First-principles data

## orthorhombic cobalt disilicide (Cmce)
AM05 results
E_form: -0.59 eV/atom
experiment: CoSi2 (Fm-3m): formation enthalpy = -98.7 kJ/mol (powder, 298 K, Knudsen effusion mass spectrometry)

## alpha-germanium nitride, -1.5% [1-100] uniaxial strain
PBEsol results
average Poisson strain: 0.425 %

## NaTl-type CdLi (Fd-3m)
LDA results
lowest zone-centre optic mode frequency (negative when imaginary): 142.3 cm-1

## Li2CrOF4 (Cmcm)
r²SCAN results
net spin moment: 0.25 Bohr magnetons per atom